First-principles data

[HSEsol] monoclinic PbBe3TeSSe2 (Cm, no. 8): theoretical band gap = 1.92 eV
[HSE06] tetragonal PdIn3Zn4 (P4/mmm, no. 123): theoretical band gap = 0.00 eV
[r2SCAN+SOC] tetragonal CuGa3Sb2Te2 (P-4m2, no. 115): theoretical band gap = 0.00 eV
[HISS] Ge2CSi5 (I-4): theoretical band gap = 1.14 eV
[HSE06] orthorhombic Al4CO4 (aluminum tetraoxycarbide) (Cmc21, no. 36), ε_[010] = -2%, uniaxial: theoretical band gap = 5.16 eV
[LAK] Ba2TlTaO6 (Fm-3m): theoretical band gap = 2.86 eV
[HLE17] orthorhombic Al3PSb2 (Imm2, no. 44), biaxial ε∥ = +1.5%, (001) plane: theoretical band gap = 1.56 eV
[r2SCAN0] tetragonal ordered BaSe0.8Te0.2 (I4/m, no. 87), at the lattice parameters of Sr5Se4Te: theoretical band gap = 3.14 eV
[r2SCAN+D3(BJ)] hexagonal Sc2O3 (scandium oxide) (P63/mmc, no. 194), at the lattice parameters of In2O3: theoretical band gap = 3.42 eV [lab value: unstrained Sc2O3 (Ia-3): band gap = 6.3 eV]
[r2SCAN+D3(BJ)] monoclinic FrAgCu2Se2 (C2/m, no. 12): theoretical band gap = 1.80 eV
[OFR2] hexagonal SrIr3B2 (P6/mmm, no. 191): theoretical band gap = 0.00 eV
[HSE06] hexagonal TiNiGa (P-62m, no. 189), biaxial ε∥ = +0.5%, (10-10) plane: theoretical band gap = 0.00 eV
[HSE06] Pt4NiHg (P4/mmm): theoretical band gap = 0.00 eV
[HSE06] orthorhombic Pt3Au6ZnHg2 (Cmm2, no. 35), +2% biaxial strain in (100), no Poisson relaxation: theoretical band gap = 0.00 eV
[PBEsol] orthorhombic ordered Ta0.75Nb0.25W (Cmmm, no. 65): theoretical band gap = 0.00 eV
[TASK] monoclinic TeS2 (tellurium disulfide) (C2, no. 5), under +4.5% shear between [001] and [010]: theoretical band gap = 2.02 eV